Relaxed structures from a DFT study of H on S's site in ZnS (F-43m)

They can include metastable forms and reference structures, such as a clean host or a free molecule. Learned potentials proposed many of the starting structures, and made any amorphous part.

A periodic cell (HS63Zn64, atomic moments summing to 0.5 μB), relaxed in r2SCAN:
128
Lattice="-10.7802 0 10.7802 0 10.7802 10.7802 -10.7802 10.7802 0" pbc="T T T"
Zn -5.383 2.697 2.695
Zn -8.085 5.399 2.695
Zn -10.781 8.134 2.667
Zn -13.434 10.777 2.664
Zn -8.278 11.007 2.81
Zn -10.613 13.334 2.826
S -4.031 4.04 4.043
S -6.741 6.748 4.042
S -9.46 9.438 4.078
S -12.127 12.098 4.079
Zn -8.083 2.698 5.383
Zn -5.385 5.4 5.383
Zn -13.472 8.089 5.389
Zn -8.082 8.091 5.399
Zn -2.698 8.083 5.383
Zn -10.79 10.769 5.449
Zn -5.384 10.782 5.402
Zn -13.474 13.48 5.401
Zn -10.776 16.182 5.406
S -6.732 4.044 6.728
S -9.444 6.74 6.737
S -4.04 6.739 6.742
S -6.734 9.435 6.75
S -14.821 12.118 6.741
S -12.122 14.825 6.749
S -12.143 9.418 6.775
S -9.425 12.136 6.758
Zn -5.39 2.698 8.082
Zn -13.472 5.396 8.088
Zn -8.082 5.398 8.073
Zn -16.167 8.089 8.092
Zn -10.785 8.073 8.109
Zn -5.385 8.086 8.096
Zn -13.489 10.777 8.114
Zn -8.078 10.787 8.099
Zn -10.774 13.484 8.102
Zn -13.474 16.179 8.096
S -9.463 4.059 9.396
S -6.742 6.733 9.436
S -9.431 9.432 9.439
S -4.033 9.441 9.435
S -17.512 12.099 9.408
S -12.126 12.128 9.442
S -6.726 12.133 9.443
S -14.823 14.818 9.434
S -9.423 14.831 9.445
S -12.117 17.525 9.439
S -12.129 6.72 9.462
S -14.84 9.43 9.464
Zn -10.623 0.175 10.647
Zn -8.25 2.539 10.666
Zn -13.441 2.707 10.811
Zn -16.152 5.411 10.803
Zn -10.788 5.364 10.811
Zn -18.855 8.129 10.818
Zn -13.48 8.081 10.796
Zn -8.085 8.087 10.783
Zn -16.205 10.771 10.818
Zn -10.778 10.783 10.787
Zn -5.38 10.788 10.787
Zn -13.476 13.475 10.785
Zn -8.076 13.483 10.788
Zn -16.218 16.123 10.784
Zn -10.771 16.18 10.79
Zn -13.423 18.92 10.785
H -20.238 12.148 11.144
S -9.429 6.729 12.129
S -12.125 9.433 12.134
S -6.731 9.431 12.127
S -14.832 12.129 12.13
S -9.427 12.13 12.131
S -4.026 12.13 12.134
S -17.633 14.707 12.06
S -12.126 14.825 12.128
S -6.729 14.83 12.135
S -14.819 17.518 12.087
S -9.43 17.533 12.134
S -12.005 20.339 12.055
S -12.009 3.928 12.199
S -14.817 6.746 12.169
S -17.635 9.556 12.2
Zn -16.2 13.489 13.448
Zn -18.85 16.144 13.445
Zn -13.429 5.351 13.469
Zn -16.226 8.146 13.465
Zn -10.774 8.085 13.475
Zn -13.479 10.786 13.475
Zn -8.08 10.782 13.475
Zn -10.779 13.479 13.475
Zn -13.482 16.187 13.458
Zn -16.153 18.856 13.457
S -12.119 6.73 14.822
S -14.828 9.438 14.823
S -9.426 9.429 14.821
S -12.13 12.131 14.821
S -6.728 12.126 14.82
S -14.84 14.836 14.793
S -9.433 14.829 14.82
S -17.506 17.498 14.794
S -12.131 17.549 14.789
S -14.793 20.208 14.79
S -17.497 12.169 14.866
S -20.165 14.84 14.87
Zn -13.495 13.49 16.146
Zn -10.788 16.201 16.138
Zn -18.85 18.848 16.147
Zn -16.144 21.552 16.143
Zn -10.779 10.782 16.165
Zn -18.826 13.502 16.227
Zn -16.167 16.175 16.172
S -12.128 9.43 17.511
S -14.82 12.142 17.52
S -9.431 12.131 17.508
S -12.145 14.85 17.477
S -20.194 17.521 17.524
S -14.819 17.521 17.52
S -17.493 20.197 17.484
S -17.491 14.849 17.564
Zn -8.061 10.762 18.82
Zn -10.805 13.508 18.816
Zn -10.78 8.086 18.86
Zn -13.479 10.782 18.853
Zn -16.143 13.488 18.894
Zn -18.85 16.198 18.899
S -12.146 12.165 20.168
S -14.797 14.835 20.247
S -20.182 20.205 20.178
S -17.507 17.544 20.251

A periodic cell (HS26Zn27, charge +1), relaxed in r2SCAN with forces of up to 0.16 eV/Å left:
54
Lattice="-8.0852 0 8.0852 0 8.0852 8.0852 -8.0852 8.0852 0" pbc="T T T"
Zn -2.704 5.36 2.684
Zn -0.188 2.864 2.838
Zn -5.16 7.814 2.929
S -4.055 4.016 4.037
S -6.774 6.693 4.043
S -9.447 9.396 4.02
Zn -5.405 5.333 5.426
Zn -0.02 5.363 5.385
Zn -8.098 8.077 5.402
Zn -2.701 8.062 5.387
Zn -10.83 10.749 5.418
Zn -5.422 10.754 5.411
S -9.46 6.722 6.718
S -4.054 6.714 6.731
S -6.757 9.404 6.739
S -9.455 12.1 6.732
S -6.755 3.982 6.751
S -12.2 9.421 6.761
Zn -0.183 7.909 7.888
Zn -8.083 5.391 8.037
Zn -10.797 8.101 8.049
Zn -2.759 5.327 8.086
Zn -5.419 8.051 8.084
Zn -8.119 10.752 8.082
Zn -2.754 10.751 8.076
Zn -5.422 13.419 8.076
Zn -13.696 10.591 8.207
H -14.709 9.677 9.1
S -9.451 4.02 9.38
S -12.141 6.7 9.393
S -6.769 6.709 9.425
S -9.459 9.4 9.426
S -4.078 9.406 9.419
S -12.211 12.037 9.393
S -6.755 12.086 9.419
S -9.446 14.794 9.428
Zn -5.388 5.378 10.73
Zn -10.801 10.781 10.734
Zn -8.101 8.074 10.77
Zn -2.741 8.076 10.751
Zn -5.41 10.762 10.782
Zn -8.1 13.422 10.754
S -9.448 6.703 12.119
S -12.142 9.43 12.127
S -6.758 9.409 12.114
S -14.813 12.101 12.11
S -9.463 12.105 12.106
S -12.149 14.802 12.101
Zn -5.393 8.088 13.443
Zn -8.088 10.788 13.44
Zn -10.797 13.474 13.447
S -9.454 9.444 14.806
S -12.141 12.11 14.799
S -14.817 14.796 14.812

A periodic cell (HS26Zn27, charge -1), relaxed in r2SCAN with forces of up to 0.28 eV/Å left:
54
Lattice="-8.0852 0 8.0852 0 8.0852 8.0852 -8.0852 8.0852 0" pbc="T T T"
Zn -8.078 5.491 2.643
S -9.37 9.446 3.929
S -4.036 4.017 4.048
S -6.687 6.761 4.04
Zn -8.085 8.111 5.344
Zn -5.397 5.37 5.411
Zn -10.784 10.733 5.389
Zn -2.61 8.012 5.474
S -6.758 4.03 6.746
S -9.463 6.777 6.704
S -6.731 9.437 6.718
S -9.435 12.093 6.734
S -4.037 6.699 6.771
S -12.241 9.447 6.802
Zn -8.119 5.406 8.044
Zn -13.526 5.491 8.089
Zn -10.824 8.111 8.081
Zn -5.396 8.09 8.08
Zn -8.083 10.774 8.087
Zn -10.788 13.433 8.132
Zn -7.934 0.539 8.241
Zn -13.963 10.427 8.311
S -9.433 4.039 9.403
S -6.749 6.728 9.419
S -9.45 9.436 9.438
S -4.048 9.451 9.407
S -12.242 12.011 9.374
S -6.744 12.143 9.424
S -9.388 14.912 9.357
S -12.129 6.761 9.481
H -13.954 9.471 10.297
Zn -15.97 10.476 10.322
Zn -2.687 8.078 10.745
Zn -10.762 5.373 10.776
Zn -8.088 8.091 10.773
Zn -10.823 10.813 10.775
Zn -5.402 10.789 10.768
Zn -13.493 13.411 10.754
Zn -13.326 8.186 10.928
S -14.873 12.018 12.018
S -9.398 6.7 12.132
S -6.761 9.45 12.123
S -9.436 12.205 12.062
S -12.168 14.829 12.085
S -11.951 9.449 12.299
Zn -13.475 10.807 13.431
Zn -8.128 10.851 13.439
Zn -10.809 13.507 13.443
Zn -5.422 8.078 13.484
Zn -16.124 13.437 13.469
S -9.462 9.497 14.79
S -12.192 12.205 14.815
S -14.898 14.912 14.866
Zn -10.818 10.847 16.121

A periodic cell (HS26Zn27, charge +1), relaxed in r2SCAN:
54
Lattice="-8.0852 0 8.0852 0 8.0852 8.0852 -8.0852 8.0852 0" pbc="T T T"
Zn -5.374 5.38 0.024
Zn -5.4 2.709 2.704
Zn -8.033 5.408 2.714
Zn -2.749 5.449 2.701
Zn -0.303 2.996 2.987
S -6.685 6.83 3.964
S -4.05 4.05 4.051
S -9.456 9.42 4.073
Zn -5.376 0.028 5.377
Zn -8.03 2.72 5.41
Zn -2.747 2.705 5.441
Zn -10.745 5.403 5.395
Zn -5.416 5.392 5.394
Zn -8.031 8.088 5.389
Zn -2.75 8.09 5.351
Zn -5.37 10.783 5.425
S -9.376 6.726 6.73
S -4.055 6.733 6.737
S -6.731 9.447 6.747
S -9.438 12.138 6.74
S -6.673 3.95 6.847
S -12.13 9.401 6.78
Zn -0.315 7.804 7.794
Zn -8.03 5.389 8.082
Zn -2.746 5.36 8.089
Zn -10.717 8.078 8.075
Zn -5.397 8.087 8.084
Zn -8.088 10.79 8.089
Zn -2.734 10.775 8.101
Zn -13.442 10.62 8.275
S -9.466 4.072 9.415
S -6.731 6.742 9.449
S -12.135 6.78 9.401
H -14.109 9.445 9.433
S -9.42 9.443 9.445
S -4.066 9.437 9.438
S -6.736 12.131 9.432
S -12.131 12.112 9.483
S -9.452 14.802 9.459
Zn -13.455 8.266 10.626
Zn -5.373 5.43 10.783
Zn -8.086 8.093 10.785
Zn -2.73 8.11 10.768
Zn -10.728 10.814 10.812
S -9.438 6.735 12.14
S -6.736 9.431 12.134
S -12.135 9.481 12.111
S -14.798 12.134 12.144
S -12.107 14.83 12.145
S -9.377 12.146 12.153
Zn -8.08 5.401 13.482
S -9.464 9.463 14.797
S -12.109 12.144 14.827
S -14.8 14.826 14.835

A periodic cell (HS26Zn27, charge +1), relaxed in HSE06:
54
Lattice="-8.0852 0 8.0852 0 8.0852 8.0852 -8.0852 8.0852 0" pbc="T T T"
Zn -2.71 2.717 0.023
Zn -2.674 0.059 2.713
Zn -5.375 2.685 2.708
Zn -2.645 5.343 2.703
Zn -5.095 7.786 2.99
S -9.329 9.493 3.957
S -4.027 4.029 4.056
S -6.749 6.706 4.074
Zn -5.372 0.06 5.411
Zn -8.06 2.717 5.375
Zn -5.378 5.341 5.441
Zn -10.773 5.427 5.395
Zn -8.086 8.142 5.385
Zn -10.774 10.75 5.399
Zn -5.399 10.804 5.418
Zn -8.081 13.431 5.358
S -4.027 6.731 6.74
S -9.442 6.795 6.726
S -6.719 9.434 6.745
S -9.43 12.112 6.74
S -6.764 4.036 6.779
S -12.213 9.492 6.844
Zn -0.274 7.793 7.809
Zn -8.101 5.453 8.07
Zn -10.783 8.142 8.082
Zn -5.384 8.085 8.093
Zn -8.083 10.771 8.086
Zn -10.811 13.431 8.091
Zn -5.396 13.439 8.105
Zn -5.558 2.715 8.269
S -9.391 4.034 9.407
S -12.098 6.708 9.419
S -6.727 6.744 9.442
S -4.034 9.431 9.431
H -14.816 10.097 9.441
S -6.728 12.099 9.442
S -9.425 9.435 9.45
S -12.15 12.123 9.471
S -9.443 14.797 9.462
Zn -7.905 2.715 10.616
Zn -5.359 5.452 10.812
Zn -8.077 8.085 10.785
Zn -10.75 10.804 10.772
Zn -8.063 13.44 10.774
S -9.431 6.731 12.142
S -6.738 9.432 12.134
S -12.117 9.46 12.138
S -14.784 12.123 12.106
S -9.429 12.142 12.142
S -12.102 14.883 12.154
Zn -10.772 8.095 13.483
S -9.427 9.461 14.828
S -12.113 12.142 14.823
S -14.793 14.796 14.81

A periodic cell (HS26Zn27, net moment 1 μB), relaxed in HSE06:
54
Lattice="-8.0852 0 8.0852 0 8.0852 8.0852 -8.0852 8.0852 0" pbc="T T T"
Zn -2.686 2.686 0.003
Zn -5.391 2.697 2.708
Zn -2.715 5.4 2.698
Zn -8.052 5.453 2.685
Zn -8.174 10.896 2.918
S -6.695 6.767 4.041
S -4.036 4.028 4.061
S -9.436 9.4 4.09
Zn -8.09 2.729 5.372
Zn -10.752 5.397 5.388
Zn -5.396 5.379 5.413
Zn -8.042 8.06 5.42
Zn -2.698 8.054 5.401
Zn -5.343 10.776 5.446
Zn -8.091 13.487 5.43
Zn -10.821 10.771 5.451
S -6.724 3.993 6.77
S -9.411 6.719 6.764
S -4.037 6.715 6.764
S -12.15 9.384 6.781
S -6.725 9.434 6.764
S -9.433 12.113 6.764
Zn -7.993 0.139 7.98
Zn -13.452 5.417 8.121
Zn -8.051 5.37 8.091
Zn -10.77 8.061 8.118
Zn -5.382 8.08 8.101
Zn -8.077 10.782 8.114
Zn -10.784 13.464 8.127
Zn -13.667 10.525 8.171
H -15.015 9.45 8.573
S -6.731 6.727 9.45
S -4.035 9.433 9.442
S -12.201 12.029 9.395
S -6.722 12.134 9.444
S -9.347 14.898 9.376
S -9.395 4.001 9.46
S -12.156 6.781 9.486
S -9.428 9.425 9.451
Zn -2.664 8.081 10.743
Zn -8.082 8.086 10.796
Zn -13.53 8.304 10.768
Zn -10.786 10.8 10.784
Zn -13.445 13.456 10.751
S -9.426 6.714 12.135
S -6.729 9.424 12.139
S -9.413 12.164 12.092
S -12.091 14.805 12.094
S -12.077 9.461 12.186
S -14.77 12.141 12.184
Zn -13.448 16.146 13.447
S -9.459 9.456 14.774
S -14.793 14.814 14.82
S -12.098 12.157 14.856

A periodic cell (HS26Zn27, charge -1), relaxed in HSE06 with forces of up to 0.12 eV/Å left:
54
Lattice="-8.0852 0 8.0852 0 8.0852 8.0852 -8.0852 8.0852 0" pbc="T T T"
Zn -7.915 7.948 0.147
Zn -5.509 7.909 2.542
Zn -5.379 2.713 2.689
Zn -10.713 8.171 2.726
S -9.298 9.567 3.907
S -4.03 4.038 4.05
S -6.768 6.702 4.078
Zn -8.121 8.166 5.319
Zn -8.074 2.697 5.445
Zn -10.772 5.411 5.376
Zn -5.371 5.394 5.403
Zn -13.428 8.167 5.439
Zn -10.767 10.728 5.38
S -6.744 4.094 6.732
S -9.465 6.823 6.699
S -4.031 6.771 6.728
S -6.729 9.448 6.709
S -9.43 12.128 6.725
S -12.244 9.573 6.843
Zn -8.121 5.462 8.027
Zn -10.838 8.174 8.034
Zn -10.71 2.694 8.079
Zn -2.702 5.398 8.069
Zn -5.389 8.118 8.079
Zn -8.079 10.793 8.072
Zn -5.862 2.775 8.534
S -9.426 4.1 9.399
S -12.06 6.686 9.38
S -6.731 6.76 9.421
H -14.797 8.148 9.437
S -9.439 9.449 9.425
S -4.021 9.45 9.423
S -6.731 12.139 9.424
S -12.131 12.177 9.431
S -9.456 14.795 9.469
Zn -7.627 2.784 10.291
Zn -10.752 5.384 10.791
Zn -8.071 8.117 10.77
Zn -10.846 10.775 10.758
Zn -8.112 13.446 10.81
Zn -13.429 13.542 10.81
S -12.22 9.347 12.022
S -9.428 6.772 12.122
S -6.727 9.455 12.135
S -9.46 12.069 12.142
S -14.804 12.176 12.11
S -12.089 14.903 12.148
Zn -8.089 5.393 13.448
Zn -13.476 10.78 13.397
Zn -10.771 8.136 13.47
S -12.088 12.077 14.779
S -14.773 14.786 14.777
S -9.324 9.356 14.914
Zn -13.429 13.442 16.125

A periodic cell (HS26Zn27, charge -2, net moment 1 μB), relaxed in HSE06:
54
Lattice="-8.0852 0 8.0852 0 8.0852 8.0852 -8.0852 8.0852 0" pbc="T T T"
H -6.734 8 1.331
Zn -5.381 2.724 2.683
Zn -8.099 5.442 2.701
Zn -10.714 8.133 2.698
S -9.304 9.522 3.913
S -4.02 4.035 4.051
S -6.73 6.73 4.062
Zn -8.094 8.129 5.323
Zn -8.077 2.721 5.436
Zn -10.768 5.422 5.376
Zn -5.397 5.39 5.398
Zn -13.455 8.137 5.436
Zn -10.772 10.708 5.376
S -4.028 6.744 6.725
S -9.443 6.799 6.721
S -6.729 9.451 6.716
S -9.446 12.118 6.715
S -6.72 4.055 6.76
S -12.235 9.525 6.843
Zn -10.715 2.72 8.077
Zn -13.449 5.435 8.061
Zn -8.104 5.413 8.051
Zn -2.713 5.382 8.094
Zn -10.832 8.136 8.066
Zn -5.377 8.107 8.067
Zn -8.077 10.808 8.072
Zn -15.993 8.195 8.219
Zn -13.958 10.659 8.533
S -9.387 4.049 9.437
S -12.098 6.737 9.428
S -6.724 6.757 9.425
S -4.024 9.449 9.423
S -9.432 9.459 9.426
S -12.16 12.127 9.41
S -6.735 12.156 9.427
S -9.455 14.821 9.415
Zn -15.677 10.658 10.31
Zn -13.646 8.223 10.616
Zn -10.756 5.386 10.751
Zn -8.084 8.106 10.775
Zn -10.828 10.809 10.773
Zn -13.435 13.498 10.796
S -9.428 6.744 12.123
S -12.147 9.41 12.093
S -6.73 9.456 12.123
S -14.813 12.139 12.09
S -9.43 12.121 12.128
S -12.106 14.89 12.134
Zn -8.066 5.378 13.443
Zn -13.458 10.809 13.419
Zn -10.771 8.143 13.467
S -9.388 9.403 14.849
S -12.097 12.13 14.806
S -14.811 14.807 14.775

A periodic cell (HS26Zn27, net moment 1 μB), relaxed in HSE06:
54
Lattice="-8.0852 0 8.0852 0 8.0852 8.0852 -8.0852 8.0852 0" pbc="T T T"
Zn -0.093 0.212 0.136
Zn -0.167 2.638 2.598
Zn -8.064 5.44 2.69
Zn -2.72 5.397 2.7
S -4.061 4.032 4.042
S -6.666 6.822 3.951
S -9.478 9.395 4.039
Zn -8.054 8.079 5.349
Zn -8.067 2.713 5.421
Zn -2.727 2.692 5.405
Zn -5.42 5.387 5.387
Zn -2.706 8.066 5.391
Zn -5.429 10.783 5.354
S -9.389 6.712 6.702
S -4.063 6.721 6.736
S -12.139 9.384 6.745
S -6.753 9.43 6.728
S -9.44 12.119 6.729
S -6.671 3.944 6.829
Zn -2.776 10.799 8.036
Zn -8.058 5.361 8.063
Zn -2.708 5.384 8.08
Zn -10.738 8.057 8.057
Zn -5.409 8.086 8.078
Zn -8.096 10.783 8.086
Zn -13.437 10.596 8.267
S -9.497 4.054 9.374
S -12.114 6.721 9.393
S -6.752 6.727 9.427
S -9.436 9.424 9.432
S -4.07 9.431 9.427
S -6.751 12.134 9.425
S -9.461 14.827 9.441
H -13.897 9.43 9.532
S -12.124 12.116 9.462
Zn -13.351 8.231 10.655
Zn -5.436 5.362 10.779
Zn -8.095 8.084 10.781
Zn -2.761 8.055 10.778
Zn -10.736 10.814 10.807
Zn -5.416 10.785 10.775
S -14.906 12.04 12.044
S -9.439 6.72 12.127
S -6.754 9.429 12.13
S -12.085 9.465 12.148
S -9.385 12.161 12.146
S -12.188 14.796 12.139
Zn -5.447 8.067 13.496
Zn -16.162 13.482 13.481
Zn -10.791 13.482 13.464
S -9.493 9.471 14.792
S -12.195 12.156 14.784
S -14.916 14.903 14.897
Zn -13.53 13.514 16.147

A periodic cell (HS26Zn27, charge -3), relaxed in HSE06 with forces of up to 0.13 eV/Å left:
54
Lattice="-8.0852 0 8.0852 0 8.0852 8.0852 -8.0852 8.0852 0" pbc="T T T"
H -6.625 7.721 1.3
Zn -5.916 8.49 2.639
Zn -5.372 2.741 2.681
Zn -8.095 5.502 2.67
Zn -10.693 8.138 2.675
S -4.002 4.058 4.032
S -9.375 9.506 4.008
S -6.765 6.726 4.122
Zn -8.117 2.737 5.391
Zn -10.754 5.414 5.375
Zn -5.372 5.408 5.39
Zn -13.412 8.126 5.41
Zn -8.117 8.116 5.381
Zn -10.801 10.731 5.417
S -6.757 4.094 6.698
S -4.02 6.758 6.729
S -6.722 9.477 6.724
S -9.448 12.151 6.739
S -9.45 6.775 6.761
S -12.191 9.495 6.814
Zn -10.638 2.712 8.073
Zn -8.102 5.386 8.079
Zn -13.403 5.488 8.1
Zn -10.848 8.114 8.095
Zn -5.371 8.123 8.064
Zn -15.774 8.292 8.129
Zn -8.076 10.83 8.083
Zn -10.816 13.483 8.159
Zn -6.345 2.282 8.268
S -6.724 6.771 9.421
S -9.431 9.472 9.43
S -4.009 9.472 9.412
S -12.231 12.089 9.356
S -6.721 12.181 9.425
S -9.404 14.903 9.356
S -9.273 3.954 9.485
S -12.082 6.762 9.488
Zn -10.704 5.36 10.676
Zn -15.525 10.484 10.666
Zn -10.883 10.831 10.741
Zn -8.08 8.122 10.777
Zn -13.406 13.49 10.757
S -9.432 6.745 12.102
S -12.164 9.418 12.089
S -6.716 9.464 12.122
S -9.444 12.148 12.065
S -12.068 14.875 12.097
S -14.762 12.213 12.154
Zn -10.799 8.143 13.424
Zn -13.411 10.833 13.444
Zn -8.091 5.406 13.454
S -14.755 14.771 14.723
S -9.415 9.388 14.768
S -12.062 12.141 14.849

A periodic cell (HS26Zn27, charge +1), relaxed in DD-RSH-CAM:
54
Lattice="-8.0852 0 8.0852 0 8.0852 8.0852 -8.0852 8.0852 0" pbc="T T T"
Zn -2.704 2.722 0.026
Zn -2.67 0.056 2.711
Zn -5.382 2.681 2.703
Zn -2.644 5.344 2.712
Zn -5.12 7.817 2.964
S -4.038 4.025 4.048
S -9.336 9.499 3.962
S -6.749 6.708 4.071
Zn -5.373 0.056 5.415
Zn -8.058 2.723 5.379
Zn -5.372 5.344 5.441
Zn -10.771 5.431 5.398
Zn -8.086 8.141 5.381
Zn -10.771 10.765 5.4
Zn -5.403 10.807 5.415
Zn -8.086 13.432 5.354
S -4.035 6.742 6.747
S -9.443 6.803 6.728
S -6.72 9.433 6.743
S -6.751 4.037 6.784
S -12.209 9.5 6.833
S -9.419 12.114 6.751
Zn -0.249 7.824 7.837
Zn -8.102 5.452 8.066
Zn -10.79 8.143 8.083
Zn -5.387 8.088 8.099
Zn -8.077 10.766 8.092
Zn -10.814 13.432 8.085
Zn -5.389 13.436 8.099
Zn -13.643 10.774 8.27
S -9.386 4.038 9.418
S -12.099 6.708 9.419
S -6.731 6.741 9.439
S -9.427 9.432 9.45
S -4.029 9.435 9.431
H -14.814 9.985 9.442
S -6.728 12.109 9.44
S -12.158 12.125 9.465
S -9.441 14.794 9.463
Zn -15.988 10.775 10.613
Zn -5.358 5.456 10.813
Zn -8.071 8.089 10.783
Zn -10.755 10.806 10.767
Zn -8.068 13.436 10.781
S -9.424 6.743 12.134
S -6.738 9.435 12.141
S -12.115 9.469 12.14
S -14.791 12.124 12.096
S -9.438 12.138 12.147
S -12.1 14.887 12.155
Zn -10.773 8.094 13.482
S -9.429 9.469 14.824
S -12.107 12.138 14.817
S -14.794 14.794 14.812

A periodic cell (HS26Zn27, net moment 1 μB), relaxed in DD-RSH-CAM:
54
Lattice="-8.0852 0 8.0852 0 8.0852 8.0852 -8.0852 8.0852 0" pbc="T T T"
Zn -5.382 2.694 2.699
Zn -8.076 5.443 2.669
Zn -10.739 8.086 2.678
Zn -5.55 8.301 2.809
Zn -7.899 10.633 2.813
S -4.03 4.032 4.049
S -6.755 6.744 4.08
S -9.412 9.395 4.083
Zn -10.765 5.401 5.408
Zn -5.378 5.388 5.394
Zn -2.701 8.059 5.388
Zn -10.78 10.777 5.411
Zn -8.094 13.468 5.411
Zn -8.096 8.058 5.467
Zn -5.338 10.818 5.481
S -6.774 4.041 6.713
S -12.14 9.402 6.748
S -9.452 6.72 6.819
S -4.039 6.72 6.756
S -6.722 9.431 6.767
S -9.432 12.114 6.768
Zn -7.98 0.156 7.971
Zn -5.584 2.532 8.03
Zn -10.73 2.711 8.127
Zn -13.457 5.449 8.146
Zn -8.087 5.356 8.132
Zn -5.378 8.083 8.106
Zn -8.071 10.777 8.114
Zn -10.785 13.464 8.121
Zn -10.818 8.078 8.151
H -14.965 9.486 8.532
S -6.725 6.724 9.448
S -4.021 9.431 9.443
S -12.231 12.025 9.368
S -6.726 12.137 9.448
S -9.345 14.914 9.362
S -9.312 3.932 9.528
S -12.205 6.826 9.547
S -9.431 9.429 9.455
Zn -10.77 5.376 10.765
Zn -8.075 8.081 10.79
Zn -10.812 10.792 10.761
Zn -13.456 13.446 10.771
S -9.427 6.718 12.129
S -6.729 9.428 12.132
S -9.456 12.169 12.072
S -12.091 14.801 12.095
S -12.107 9.475 12.189
S -14.77 12.127 12.187
Zn -8.115 10.813 13.416
Zn -13.448 16.144 13.443
S -9.459 9.469 14.77
S -14.797 14.819 14.815
S -12.087 12.174 14.908

A periodic cell (HS26Zn27, charge -1), relaxed in DD-RSH-CAM:
54
Lattice="-8.0852 0 8.0852 0 8.0852 8.0852 -8.0852 8.0852 0" pbc="T T T"
Zn -7.914 7.97 0.154
Zn -5.517 7.928 2.551
Zn -2.629 0.089 2.717
Zn -5.377 2.721 2.692
S -9.293 9.579 3.896
S -4.018 4.048 4.047
S -6.77 6.695 4.08
Zn -8.11 8.173 5.314
Zn -8.068 2.694 5.446
Zn -10.774 5.412 5.378
Zn -5.367 5.39 5.407
Zn -13.435 8.17 5.44
Zn -10.771 10.722 5.383
S -6.748 4.097 6.739
S -9.459 6.832 6.687
S -4.02 6.774 6.721
S -6.73 9.454 6.721
S -9.436 12.136 6.717
S -12.254 9.574 6.862
Zn -8.125 5.463 8.034
Zn -10.834 8.168 8.04
Zn -10.707 2.693 8.083
Zn -2.706 5.395 8.07
Zn -5.384 8.111 8.077
Zn -8.081 10.807 8.071
Zn -5.841 2.732 8.507
S -9.415 4.088 9.411
S -12.074 6.697 9.383
S -6.732 6.763 9.422
H -14.789 8.107 9.44
S -9.433 9.454 9.421
S -4.029 9.457 9.421
S -6.726 12.147 9.423
S -12.14 12.169 9.428
S -9.458 14.8 9.464
Zn -7.644 2.729 10.316
Zn -10.746 5.39 10.785
Zn -8.077 8.11 10.768
Zn -10.841 10.779 10.755
Zn -8.117 13.443 10.808
Zn -13.429 13.542 10.808
S -12.223 9.355 12.013
S -9.431 6.772 12.131
S -6.731 9.453 12.125
S -14.81 12.172 12.099
S -12.087 14.913 12.149
S -9.461 12.07 12.15
Zn -8.082 5.394 13.447
Zn -13.485 10.777 13.394
Zn -10.771 8.151 13.466
S -12.089 12.066 14.774
S -14.775 14.798 14.781
S -9.32 9.355 14.917
Zn -13.427 13.443 16.12

A periodic cell (HS26Zn27, charge -2, net moment 1 μB), relaxed in DD-RSH-CAM:
54
Lattice="-8.0852 0 8.0852 0 8.0852 8.0852 -8.0852 8.0852 0" pbc="T T T"
H -6.734 7.833 1.33
Zn -2.637 0.046 2.683
Zn -5.387 2.731 2.678
Zn -8.09 5.47 2.692
S -9.307 9.517 3.914
S -4.021 4.04 4.041
S -6.716 6.738 4.075
Zn -8.081 8.128 5.332
Zn -5.38 0.047 5.424
Zn -8.084 2.729 5.434
Zn -10.769 5.423 5.381
Zn -5.394 5.382 5.407
Zn -10.776 10.718 5.378
S -9.438 6.805 6.722
S -4.03 6.756 6.723
S -6.724 9.465 6.72
S -9.438 12.121 6.715
S -6.722 4.052 6.768
S -12.24 9.515 6.848
Zn -10.709 2.731 8.076
Zn -8.101 5.412 8.058
Zn -2.723 5.376 8.088
Zn -13.454 5.469 8.071
Zn -10.825 8.131 8.08
Zn -5.376 8.111 8.067
Zn -8.071 10.814 8.079
Zn -15.964 8.215 8.236
Zn -13.934 10.596 8.496
S -9.366 4.038 9.446
S -6.729 6.767 9.425
S -9.43 9.467 9.43
S -4.028 9.466 9.416
S -12.173 12.121 9.407
S -6.732 12.176 9.423
S -9.465 14.83 9.398
S -12.09 6.753 9.45
Zn -15.694 10.593 10.351
Zn -13.677 8.248 10.6
Zn -10.743 5.384 10.749
Zn -8.085 8.111 10.776
Zn -10.83 10.813 10.779
Zn -13.442 13.499 10.789
S -9.431 6.755 12.121
S -12.152 9.408 12.091
S -6.735 9.466 12.123
S -14.817 12.136 12.079
S -9.43 12.142 12.122
S -12.103 14.889 12.128
Zn -8.07 5.378 13.431
Zn -13.455 10.816 13.418
Zn -10.768 8.147 13.468
S -12.108 12.145 14.816
S -14.823 14.815 14.761
S -9.382 9.406 14.854

A periodic cell (HS26Zn27, charge -3), relaxed in DD-RSH-CAM with forces of up to 0.11 eV/Å left:
54
Lattice="-8.0852 0 8.0852 0 8.0852 8.0852 -8.0852 8.0852 0" pbc="T T T"
H -6.674 7.505 1.333
Zn -5.953 8.452 2.582
Zn -2.638 0.05 2.667
Zn -5.372 2.763 2.678
Zn -8.106 5.539 2.658
S -3.995 4.069 4.036
S -9.401 9.499 4.008
S -6.78 6.721 4.139
Zn -8.134 2.742 5.399
Zn -10.76 5.42 5.378
Zn -5.379 5.408 5.387
Zn -13.434 8.127 5.401
Zn -8.113 8.128 5.383
Zn -10.797 10.749 5.417
S -6.753 4.09 6.698
S -4.03 6.763 6.727
S -6.73 9.498 6.727
S -9.46 12.162 6.747
S -9.444 6.777 6.772
S -12.174 9.481 6.816
Zn -10.636 2.715 8.061
Zn -8.089 5.38 8.085
Zn -13.412 5.522 8.115
Zn -10.816 8.115 8.123
Zn -5.375 8.133 8.056
Zn -8.072 10.852 8.089
Zn -6.114 2.267 8.178
Zn -15.693 8.351 8.177
Zn -10.838 13.484 8.16
S -12.266 12.067 9.339
S -9.429 14.925 9.34
S -6.725 6.784 9.42
S -9.422 9.496 9.443
S -4.02 9.491 9.405
S -6.725 12.208 9.432
S -9.253 3.936 9.499
S -12.074 6.783 9.511
Zn -10.684 5.356 10.685
Zn -15.555 10.433 10.653
Zn -8.077 8.13 10.786
Zn -10.9 10.827 10.755
Zn -13.435 13.48 10.756
S -9.42 6.745 12.105
S -12.172 9.4 12.082
S -6.717 9.491 12.117
S -14.783 12.19 12.138
S -9.459 12.16 12.059
S -12.089 14.87 12.093
Zn -10.792 8.152 13.427
Zn -13.406 10.833 13.43
Zn -8.082 5.399 13.456
S -14.754 14.774 14.717
S -9.403 9.383 14.784
S -12.068 12.149 14.854
